Task: estimate the PET-OMAD-S (machine-learned potential) result for Sn5TeSe4 (space group C2/m, no. 12) (3 GPa).
Answer: volume 26 Å³ per atom

Task: estimate the HSE12s+SOC result for IrNiCu2 (space group C2/m, no. 12) ((100) plane strained biaxially by +2%, remaining dimensions unchanged).
Answer: theoretical band gap 0.0 eV

Q: What does evGW0@PBEsol give for Al4TeSe5 (space group C2, no. 5)?
A: The theoretical band gap is 1.9 eV.

Task: estimate the rSCAN result for Y3TaO7 (space group Cmcm, no. 63) (shear strain of +6.75% between the [001] and [100] directions).
Answer: theoretical band gap 3.9 eV

Q: What does evGW@r2SCAN give for AsN2F5 (space group Immm, no. 71)?
A: The theoretical band gap is 11.5 eV.

Task: estimate the DFT-LDA result for WRuCo4 (space group F-43m, no. 216).
Answer: density of states within about 0.2 eV of the Fermi level 1.689 states/eV per atom, spin polarisation near the Fermi level -36.68 % and largest spin moment on one atom 0.437 μB

Task: estimate the PET-OMat-S (machine-learned potential) result for Ba2ZnHgO4 (space group P2/m, no. 10).
Answer: bulk modulus 46 GPa

Q: What does DFT (PBEsol) give for B5PAs2Sb2 (space group I-4m2, no. 119)?
A: The elastic constant C13 is 70.30 GPa, the elastic constant C33 is 249.2 GPa, the elastic constant C44 is 126.7 GPa, the Poisson's ratio (Hill average) is 0.168, the Vickers hardness (empirical estimate) is 16.55 GPa and the longitudinal speed of sound in a polycrystal is 7.154 km/s.

Task: estimate the PET-OMAD-S (machine-learned potential) result for Ta2V3W (space group R-3m, no. 166) (+1% equibiaxial strain in (11-20)).
Answer: energy relative to the unstrained cell 2.415 meV/atom and mean in-plane stress, positive in tension 2.504 GPa

Q: What does DFT (PBEsol) give for Pb2Zn3S2Se3 (space group Imm2, no. 44)?
A: The formation energy is -0.5 eV per atom.

Task: estimate the DFT (PBEsol) result for NaHg2GaO4 (space group I-42m, no. 121) (remark: doubtful: the gap is so narrow that the bands may be crossed or inverted).
Answer: theoretical smallest direct gap 0.043 eV

Q: What does MACE-MPA-0 (machine-learned potential) give for Ca2HfSnPN3 (space group Pm)?
A: The formation energy is -0.8 eV per atom.

Q: What does HSE06 hybrid DFT give for common salt (space group R3m, no. 160) (+3% equibiaxial strain in (11-20))?
A: The theoretical smallest direct gap is 6.166 eV.
In experiments on unstrained NaCl (Fm-3m), the band gap is 8.75 eV (at an uncertain temperature).

Task: estimate the mBEEF result for BaCa3Au6Cu2 (space group R3m, no. 160).
Answer: density of states within about 0.4 eV of the Fermi level 0.484 states/eV per atom

Q: What does PET-OMat-S (machine-learned potential) give for LiLuNiSn (space group F-43m, no. 216)?
A: The volume is 17 Å³ per atom.

Q: What does DFT-LDA give for Ru3Pt2NiAl2 (space group P4/mmm, no. 123)?
A: The density of states within about 0.2 eV of the Fermi level is 0.951 states/eV per atom.